{"compound": "monoclinic Ca2 P2 Se6", "space_group": "P21/c", "method": "r2SCAN", "r2SCAN band gap without spin-orbit coupling [eV]": 2.61}
{"compound": "orthorhombic In1 Se6 Y3", "space_group": "Cmc21", "method": "r2SCAN", "r2SCAN band gap without spin-orbit coupling [eV]": 1.84}
{"compound": "Fr4BrCl3", "space_group": "Cmmm", "method": "r2SCAN", "r2SCAN band gap without spin-orbit coupling [eV]": 4.68}
{"compound": "triclinic C14H26N4O8S", "space_group": "P1", "method": "r2SCAN", "r2SCAN band gap without spin-orbit coupling [eV]": 5.01}
{"compound": "SrYO(BO3)", "space_group": "Pnma", "method": "r2SCAN", "r2SCAN band gap without spin-orbit coupling [eV]": 4.80}
{"compound": "NaTl4Cl5", "space_group": "C2/m", "method": "r2SCAN", "r2SCAN band gap without spin-orbit coupling [eV]": 2.85}
{"compound": "RbGe3As3", "space_group": "Pnma", "method": "r2SCAN", "r2SCAN band gap without spin-orbit coupling [eV]": 0.98}
{"compound": "rhombohedral O12 Sc6 Te1", "space_group": "R-3", "method": "r2SCAN", "r2SCAN band gap without spin-orbit coupling [eV]": 4.31}
{"compound": "rhombohedral La1 O1 P1 Zn1", "space_group": "R-3m", "method": "r2SCAN", "r2SCAN band gap without spin-orbit coupling [eV]": 1.45, "experiment": "La1 O1 P1 Zn1 (phase not stated): optical gap 1.7 eV (direct allowed; weak absorption tail below 3 eV, assigned with bulk data and calculations, optical absorption)"}
{"compound": "orthorhombic Cu1 Rb1 S3 Zr1", "space_group": "Cmcm", "method": "r2SCAN", "r2SCAN band gap without spin-orbit coupling [eV]": 0.85, "experiment": "band gap 1.44 eV (diffuse reflectance)"}
{"compound": "monoclinic F5 Mg1 Sb1", "space_group": "P21/c", "method": "r2SCAN", "r2SCAN band gap without spin-orbit coupling [eV]": 4.71}
{"compound": "tetragonal La1 O1 Sb1 Zn1", "space_group": "P4/nmm", "method": "r2SCAN", "r2SCAN band gap without spin-orbit coupling [eV]": 0.20}
{"compound": "Mg2ScPN4", "space_group": "Pmn21", "method": "r2SCAN", "r2SCAN band gap without spin-orbit coupling [eV]": 3.15}
{"compound": "tetragonal Ba3 Br2 O5 Y2", "space_group": "I4/mmm", "method": "r2SCAN", "r2SCAN band gap without spin-orbit coupling [eV]": 4.25}
{"compound": "orthorhombic C12H18AgN5O3S", "space_group": "Pmn21", "method": "r2SCAN", "r2SCAN band gap without spin-orbit coupling [eV]": 3.71}
{"compound": "cubic Cl6 Te1 Tl2", "space_group": "Fm-3m", "method": "r2SCAN", "r2SCAN band gap without spin-orbit coupling [eV]": 2.61}
{"compound": "tetragonal K2 O4 Rb1 Tc1", "space_group": "I-42m", "method": "r2SCAN", "r2SCAN band gap without spin-orbit coupling [eV]": 0.93}
{"compound": "RbKSiSeS2", "space_group": "C2/m", "method": "r2SCAN", "r2SCAN band gap without spin-orbit coupling [eV]": 2.90}
{"compound": "monoclinic C5H8O4", "space_group": "C2/c", "method": "r2SCAN", "r2SCAN band gap without spin-orbit coupling [eV]": 5.52}
{"compound": "monoclinic C11H16N4O5", "space_group": "P21", "method": "r2SCAN", "r2SCAN band gap without spin-orbit coupling [eV]": 4.31}
{"compound": "rhombohedral H1 I1 Rb2", "space_group": "R-3m", "method": "r2SCAN", "r2SCAN band gap without spin-orbit coupling [eV]": 3.87}
{"compound": "LaBiO2S", "space_group": "P3m1", "method": "r2SCAN", "r2SCAN band gap without spin-orbit coupling [eV]": 2.93}
{"compound": "orthorhombic B2 H8 Mg1", "space_group": "F222", "method": "r2SCAN", "r2SCAN band gap without spin-orbit coupling [eV]": 7.37}
{"compound": "rhombohedral Co2 S3 Sn3", "space_group": "R-3", "method": "r2SCAN", "r2SCAN band gap without spin-orbit coupling [eV]": 0.73}
{"compound": "PbGaIO6", "space_group": "P312", "method": "r2SCAN", "r2SCAN band gap without spin-orbit coupling [eV]": 2.32}
{"compound": "orthorhombic Ag1 S4 Sn1 Y1", "space_group": "Imma", "method": "r2SCAN", "r2SCAN band gap without spin-orbit coupling [eV]": 0.37}
{"compound": "CsPbIBr2", "space_group": "P4/mbm", "method": "r2SCAN", "r2SCAN band gap without spin-orbit coupling [eV]": 1.91}
{"compound": "InPO4·H2O", "space_group": "P-1", "method": "r2SCAN", "r2SCAN band gap without spin-orbit coupling [eV]": 4.34}
{"compound": "CdGeTeO6", "space_group": "P-31c", "method": "r2SCAN", "r2SCAN band gap without spin-orbit coupling [eV]": 2.78}
{"compound": "monoclinic Bi2 S8 Sn3", "space_group": "C2/m", "method": "r2SCAN", "r2SCAN band gap without spin-orbit coupling [eV]": 0.14}
{"compound": "trigonal Al2 Br8 Li1 Tl1", "space_group": "P-3", "method": "r2SCAN", "r2SCAN band gap without spin-orbit coupling [eV]": 4.92}
{"compound": "monoclinic Ac1 Co1 N3", "space_group": "C2/m", "method": "r2SCAN", "r2SCAN band gap without spin-orbit coupling [eV]": 0.70}